First-principles data

With optB86b-vdW, we obtain for chalcopyrite lithium gallium telluride a volume of 30 Å^3/atom. With optB86b-vdW, we obtain for T′-neodymium cuprate a volume of 14 Å^3/atom. As measured, Nd2CuO4 (I4/mmm) has a volume of 13.57 Å³/atom (293 K, diffraction). With vdW-DF2, we obtain for B2 ScAl a volume of 20 Å^3/atom. Calculations on TiCl4 (P21/c) with r²SCANh yield a volume of 32 Å^3/atom. Experimentally, it has a volume of 29.62 Å³/atom (150 K, diffraction).